Simulation summary

CuPdSbSe3 [P212121] by DFT (r2SCAN) → average Bader volume per Cu atom 14.7 Å^3, average Bader volume per Pd atom 19.8 Å^3, average Bader volume per Sb atom 25.6 Å^3, average Bader volume per Se atom 25.8 Å^3
orthorhombic AlGa2Y6 [Immm] by DFT (r2SCAN) → ρλ product along the least favorable axis 113 ×10⁻¹⁶ Ω m²
ScHfMo4 [F-43m] by DFT (r2SCAN) → Sc 3d PDOS at EF (states/eV/Sc atom) 0.62, Hf 5d PDOS at EF (states/eV/Hf atom) 0.89, Mo 4d PDOS at EF (states/eV/Mo atom) 0.55
cubic GaNiCoSc [F-43m] by DFT (r2SCAN) → atomic volume 14 A^3/atom
monoclinic SmPr2Cs3Se6 [C2/m] by r2SCAN+rVV10 shifted to the HSE06 gap (remark: 4f levels left out) → absorption threshold for vertical transitions at α = 1 μm⁻¹ 3.09 eV, calculated absorption onset relative to the band gap 0.52 eV, absorption threshold for vertical transitions at α = 10 μm⁻¹ 3.22 eV, direct contribution to the absorption coefficient at 589 nm 0.00 per μm, ideal solar cell efficiency for a 0.5 μm thick absorber with direct absorption only 2.9 %
tetragonal Fe2ErB2 [I4/mmm] by DFT (r2SCAN) → atomic volume 11 A^3/atom; vs experimental value: volume 11.60 Å³/atom (diffraction)
rhombohedral CuK5Sb2 [R-3m] by r2SCAN+rVV10 shifted to the HSE06 gap → calculated absorption onset relative to the band gap 0.50 eV, absorption threshold for vertical transitions at α = 10 μm⁻¹ 2.29 eV, direct contribution to the absorption coefficient at 589 nm 1.5 per μm, ideal solar cell efficiency for a 0.5 μm thick absorber with direct absorption only 17.6 %
orthorhombic VBaTlO4 [Pnma] by DFT (r2SCAN) → nearest-neighbour bond length d(V–O) 1.71 Å, nearest-neighbour bond length d(Tl–O) 2.65 Å, nearest-neighbour bond length d(Ba–O) 2.71 Å
hexagonal Ga3PdCa3Ge2 [P-62m] by DFT (r2SCAN) → atomic volume 20 A^3/atom
triclinic TiFeLu2O6 [P-1] by r2SCAN+U → electron effective mass m* 4.10 m_0
BaCr2O7 [C2/c] by DFT (r2SCAN) → shear modulus 14.7 GPa, Young's modulus 37.8 GPa, Poisson's coefficient ν 0.28, crystal density 3.66 g cm⁻³, bulk modulus −V(∂P/∂V) 27.7 GPa, elastic anisotropy index Aᵁ 0.64
monoclinic RbNa2Mn3P4O14Cl [C2/c] by r2SCAN+U → calculated bandgap 4.2 eV